Calculated properties

When Sc3AuGa2AlGe2 (Amm2) is calculated with r2SCAN, the density is 6.619 g cm⁻³, the mean NN distance is 2.648 Å, the unit-cell edge length a is 4.080 Å, the cell parameter along the b axis is 12.09 Å, the cell length c is 6.546 Å and the mean Au-site bond distance (CN = 9) is 2.705 Å.

We ran r2SCAN on ZrSiC2 (P63mc) and found that its hole effective mass (harmonic mean over directions) is 0.292 mₑ, its Voigt–Reuss–Hill shear modulus is 50.49 GPa, its VRH Young's modulus is 137.4 GPa, its stiffness matrix element C11 is 277.0 GPa and its stiffness matrix element C12 is 91.35 GPa.

We ran r2SCAN+rVV10 on ordered SnSe1.75S0.25 (R3m) and found that its electron effective mass m* is 0.33 mₑ.

When MgAg2SiS4 (P-42m) is calculated with PET-OMat-S (machine-learned potential), the lowest Γ-point phonon frequency excluding acoustic modes (imaginary reported as negative) is 37.53 cm⁻¹.

We ran PBEsol on ordered Sr0.75Ca0.25S (Pm-3m) and found that its E_form is -2.19 eV per atom.

When intermetallic NbNi6Ga (P4/mmm) is calculated with MACE-MPA-0 (machine-learned potential), the lowest Γ-point phonon frequency excluding acoustic modes (imaginary reported as negative) is 137.7 cm⁻¹.

When NaAlSbH (R3m) is calculated with PET-MAD-S 1.6 (machine-learned potential), the volume per atom is 23.5 Å³/atom.

When the cesium gold oxide CsAuO2 (C2/m) is calculated with PBEsol (remark: doubtful), the mean electronic dielectric constant ε_∞ is 4.601 and the direction-averaged n(0) is 2.145.

When the strontium selenide SrSe3 (Pc) is calculated with r2SCANh+SOC, the volume per atom is 29.1 Å³/atom.

When HfTi3Ga2N2 (P3m1) is calculated with r2SCAN, the room-temperature resistivity is 26.8 μΩ·cm.

When the yttrium ruthenium rhodium arsenide YRuRhAs2 (I-4m2) is calculated with HSE06, the mean density of states in a window of roughly ±0.2 eV centred on E_F is 0.300 states/eV per atom, the Voigt–Reuss–Hill shear modulus is 77.08 GPa, the VRH Young's modulus is 199.2 GPa, the stiffness matrix element C11 is 273.5 GPa, the stiffness matrix element C12 is 106.5 GPa and the stiffness matrix element C13 is 107.6 GPa.

When the barium silver fluoride BaAg2F8 (I422) is calculated with optB88-vdW (remark: doubtful), the electron effective mass m* is 4.81 mₑ.

When Sc4InN5 (I4/m) is calculated with HSE06 (remark: doubtful: it includes the strain energy of another functional's geometry), the E_form is -1.63 eV per atom.

When intermetallic RhPtRuAl3 (P4mm) is calculated with PBEsol, the stiffness matrix element C33 is 377.4 GPa, the stiffness matrix element C44 is 109.8 GPa, the Hill-averaged Poisson ratio is 0.298, the isotropic aggregate V_P is 5.926 km/s, the polycrystalline transverse sound velocity is 3.180 km/s and the elastic Debye temperature θ_D is 444.4 K.

We ran HSE06 on ordered Sc0.4In0.2Al0.4N (R-3m) and found that its electron effective mass m* is 0.45 mₑ.

When Mg3Hf2TiIr3Al3 (Imm2) (+0.75% biaxial strain in the (001) plane) is calculated with r2SCAN, the theoretical min. direct gap is 1.446 eV.

We ran r2SCAN on intermetallic TiRhAl2 (P4mm) (on the lattice of TiAgAl2) and found that its mean density of states in a window of roughly ±0.2 eV centred on E_F is 0.635 states/eV per atom and its ⟨v_F⟩ is 3.027 10⁵ m/s.

When Sr2AuO2F (R-3m) is calculated with r2SCAN (remark: doubtful), the hole effective mass (harmonic mean over directions) is 5.629 mₑ.

We ran r2SCAN on HfAuGa (F-43m) and found that its hole effective mass (harmonic mean over directions) is 0.681 mₑ.

We ran PBEsol on the copper tin antimonide Cu2SnSb (R-3m) (on the lattice of Au2SnSb) and found that its mean NN distance is 2.789 Å and its mean Cu-site bond distance (CN = 6) is 2.827 Å.

When ordered Al0.8Ga0.2P0.8As0.2 (Imm2) is calculated with HSE06, the theoretical VBM–CBM gap is 2.19 eV.

We ran LDA on the strontium copper oxide SrCu2O4 (I41/a) (remark: doubtful) and found that its hole effective mass (harmonic mean over directions) is 6.303 mₑ.

When h-BN (+1.5% shear strain between [11-20] and [1-100]) is calculated with HSE06, the theoretical min. direct gap is 5.994 eV. When BN (hexagonal (h-BN), P63/mmc) is measured, the smallest direct gap is 6.4 eV (film, 300 K, photocurrent spectroscopy).

We ran r2SCAN on Ge2BiSbTe5 (Cm) and found that its lowest Γ-point phonon frequency excluding acoustic modes (imaginary reported as negative) is -57.70 cm⁻¹.